Computed values

SrCaZrPbO6 (space group R3), -1.6% uniaxial strain along [1-100]; HSEsol+SOC; calculated electronic band gap 3.91 eV
HfZr2Ti3Al6 (space group C2/m); rMS-RPBEl; calculated electronic band gap 0.00 eV
AsTeCl (space group P63mc); r2SCAN+D3(BJ); calculated electronic band gap 1.29 eV
PbGe3 (space group C2/m); HSE06 hybrid DFT; calculated electronic band gap 0.00 eV
BaCuGaSi2 (space group I-4m2); HISS; calculated electronic band gap 0.00 eV
rutile germanium dioxide, [001]–[100] shear strain: +3%; DD-r2SCANH; calculated electronic band gap 4.69 eV [experimental value: unstrained GeO2 (rutile, P42/mnm): band gap 4.68 eV (10 K, optical absorption)]
KLu2FeS6 (space group R-3); HSE06 hybrid DFT; calculated electronic band gap 0.00 eV
chalcopyrite zinc germanium phosphide (space group I-42d); HSE06 hybrid DFT; calculated electronic band gap 1.94 eV [experimental value: band gap 2.0 eV (single crystal, absorption edge and electroreflectance)]
ScCdNi4 (space group F-43m), -1% uniaxial strain along [001]; HSE06 hybrid DFT; calculated electronic band gap 0.00 eV
RbAlBr3Cl3 (space group P1); HSE06 hybrid DFT; calculated electronic band gap 3.31 eV
AlLuO3 (space group P-6m2); HSE06 hybrid DFT; calculated electronic band gap 4.01 eV
Nb2MoO8 (space group P1); HSE06 hybrid DFT; calculated electronic band gap 3.27 eV
V2Rh3 (space group Immm), at 8 GPa; r2SCAN meta-GGA; calculated electronic band gap 0.00 eV
luzonite Cu3AsS4; HISS (remark: doubtful); calculated electronic band gap 1.11 eV [experimental value: band gap 1.2 eV]
MgLaAg2Zn2 (space group P-3m1); r2SCAN meta-GGA; calculated electronic band gap 0.00 eV
trigonal selenium, +4.5% (0001) biaxial strain, out-of-plane dimension fixed; HSE06+D3(BJ); calculated electronic band gap 1.82 eV [experimental value: unstrained Se (grey (trigonal), P3121): band gap 1.8 eV]
Ag4Au2TaNbS8 (space group P-4m2), biaxial ε_∥ = -1%, (001) plane; r2SCAN+SOC; calculated electronic band gap 1.46 eV
Ac2YTl3Te6 (space group C2/m), +1% biaxial strain in the (010) plane; RS-DDH; calculated electronic band gap 1.72 eV
Cd4SeSPo2 (space group I-4); r2SCAN meta-GGA; calculated electronic band gap 0.37 eV
GaAl5N5P (space group R3); r2SCAN+D3(BJ); calculated electronic band gap 2.77 eV
SrCa5Se6 (space group C2/m); HSE12+SOC; calculated electronic band gap 3.18 eV
Co3PtSi8 (space group Pm-3m); HSE06 hybrid DFT; calculated electronic band gap 0.00 eV
Heusler TiCo2Al (space group Fm-3m), biaxial ε_∥ = +1.2%, (001) plane; BLYP; calculated electronic band gap 0.00 eV
cubic aluminum antimonide, +2% (111) biaxial strain, out-of-plane dimension fixed; HSE06 hybrid DFT; calculated electronic band gap 1.53 eV [experimental value: unstrained AlSb (sphalerite, F-43m): band gap 1.6 eV (298 K)]